Computed values

ordered ZnSe₀.₂₅S₀.₇₅ [P-43m]
functional: DFT-PBEsol
mean atomic volume: 20.0 Å³/atom

GaIn₂V [P4₂/mnm]
functional: DFT-PBE
mean atomic volume: 22.1 Å³/atom

MoCaPb₂O₆ [Fm-3m]
functional: PET-MAD-S 1.6 (machine-learned potential)
mean atomic volume: 14.2 Å³/atom

TaSbS₅ [I4mm]
functional: SevenNet-0 (machine-learned potential)
remark: doubtful: it relaxed to a cell whose proportions differ from the given one's by over 8%
mean atomic volume: 37.5 Å³/atom

ZrGeO₄ [P-4m2], at 6 GPa
functional: rigid-ion Morse (force field)
mean atomic volume: 10.3 Å³/atom
measured: ZrGeO4 (I41/a) at ambient pressure: volume 10.41 Å³/atom (diffraction)

MoWCd₂O₈ [P2], -2.4% uniaxial strain along [001]
functional: PBE+rVV10L
mean atomic volume: 12.7 Å³/atom

SnSi4CGe4 [Cm], -0.8% biaxial strain in the (001) plane
functional: PET-MAD-S 1.6 (machine-learned potential)
mean atomic volume: 19.6 Å³/atom

Nb₂Zr₂HfN₅ [Immm], +3% biaxial strain in the (001) plane
functional: PET-OMat-S (machine-learned potential)
mean atomic volume: 12.0 Å³/atom

InBTeF4 [F-43m]
functional: DFT-PBE
mean atomic volume: 16.4 Å³/atom

CsCl-type CdGd
functional: DFT-PBEsol
mean atomic volume: 25.6 Å³/atom

Pd5CoGe3 [Amm2]
functional: DFT-r2SCAN
mean atomic volume: 14.5 Å³/atom

TiO2 [Fd-3m]
functional: PET-OMAD-S (machine-learned potential)
mean atomic volume: 24.1 Å³/atom
measured: TiO2 (P42/mnm): volume 10.41 Å³/atom (diffraction)